DFT results

## tetragonal Al₂Se₂Te in I4₁md, point defect As_Se, 1 of 16 replaced
B3LYP results
theoretical largest energy gap near the Fermi level: 1.920 eV
theoretical highest occupied to lowest unoccupied eigenvalue gap: 1.491 eV
M_tot per cell: 1 μB
highest spin magnetic moment among all atomic sites: 0.313 μB

## BaVAsO6 in P312, neutral Li interstitial, 27-atom cell
DFT-HSE06 results
theoretical largest energy gap near the Fermi level: 1.880 eV
theoretical highest occupied to lowest unoccupied eigenvalue gap: 0.000 eV
M_tot per cell: 1 μB
highest spin magnetic moment among all atomic sites: 0.389 μB

## rhombohedral CrGaB₂O₆ in R3̄, point defect Si_B, 1 of 8 replaced
DD-r2SCANH results
theoretical largest energy gap near the Fermi level: 2.308 eV
theoretical highest occupied to lowest unoccupied eigenvalue gap: 1.192 eV
M_tot per cell: 13 μB
highest spin magnetic moment among all atomic sites: 3.709 μB

## Zn4S3Te in Cm, neutral O interstitial, 32-atom cell
DFT-HSE06 results
theoretical largest energy gap near the Fermi level: 1.801 eV
theoretical highest occupied to lowest unoccupied eigenvalue gap: 1.801 eV

## chalcopyrite AgAlS₂
r2SCANh results
theoretical largest energy gap near the Fermi level: 3.206 eV
theoretical highest occupied to lowest unoccupied eigenvalue gap: 3.206 eV
experiment: band gap 3.13 eV (chalcopyrite)

## rhombohedral TlCoB₂O₆ in R3̄
DD-PBE0 results
theoretical largest energy gap near the Fermi level: 3.521 eV
theoretical highest occupied to lowest unoccupied eigenvalue gap: 3.521 eV

## rock-salt PbSe
optB88-vdW results
theoretical largest energy gap near the Fermi level: 0.518 eV
theoretical highest occupied to lowest unoccupied eigenvalue gap: 0.518 eV
experiment: band gap 0.27 eV (powder, diffuse reflectance)

## 1T-HfSe₂, point defect Te_Hf, 25% Te-doped
rVV10 results
theoretical largest energy gap near the Fermi level: 0.707 eV
theoretical highest occupied to lowest unoccupied eigenvalue gap: 0.707 eV
experiment: undoped HfSe2 (CdI2 type, P-3m1): band gap 1.13 eV (indirect, optical absorption)

## monoclinic Y₂C₃N₆ in C2/m, point defect As_N (site 2 of 3), 16.7% As-doped
DFT-HSE06 results
theoretical largest energy gap near the Fermi level: 2.111 eV
theoretical highest occupied to lowest unoccupied eigenvalue gap: 2.111 eV

## Sc7NiI12 in R-3
DFT-HSE06 results
remark: doubtful
theoretical largest energy gap near the Fermi level: 1.042 eV

## wolframite-type ScTaO4 in P2/c
GW (G0W0@r2SCAN) results
theoretical largest energy gap near the Fermi level: 6.073 eV
theoretical highest occupied to lowest unoccupied eigenvalue gap: 6.073 eV

## Cd2Zn3STe4 in Cm, neutral S vacancy, 40-atom cell
DFT-HSE06 results
theoretical largest energy gap near the Fermi level: 1.788 eV
theoretical highest occupied to lowest unoccupied eigenvalue gap: 1.788 eV

## tetragonal LaVO4 in I41/amd, Cu substituting for V, 1 in 6
HSEsol results
theoretical largest energy gap near the Fermi level: 2.191 eV
theoretical highest occupied to lowest unoccupied eigenvalue gap: 0.000 eV
M_tot per cell: 2 μB
highest spin magnetic moment among all atomic sites: 0.879 μB
experiment: undoped LaVO4 (monoclinic monazite, P21/c): band gap 3.5 eV (powder)

## ZnGa4GeN6 in Cm, B substituting for Ga (site 1 of 2), 1 in 12
DFT-HSE06 results
theoretical largest energy gap near the Fermi level: 2.647 eV
theoretical highest occupied to lowest unoccupied eigenvalue gap: 2.647 eV

## wurtzite-stannite Cu₂ZnSiSe₄, point defect Bi_Se (site 3 of 3), 1 of 16 replaced
DFT-PBEsol results
remark: doubtful: the moment doesn't fit the electron count, so bands are partly filled on this k-mesh
theoretical largest energy gap near the Fermi level: 0.310 eV
theoretical highest occupied to lowest unoccupied eigenvalue gap: 0.000 eV
experiment: undoped Cu2ZnSiSe4 (orthorhombic, wurtzite-derived, Pmn21): band gap 2.2 eV

## tetragonal Ga₅Al₂Sb₇ in I4̄m2
r2SCAN+D3(BJ)-ATM results
theoretical largest energy gap near the Fermi level: 0.809 eV
theoretical highest occupied to lowest unoccupied eigenvalue gap: 0.809 eV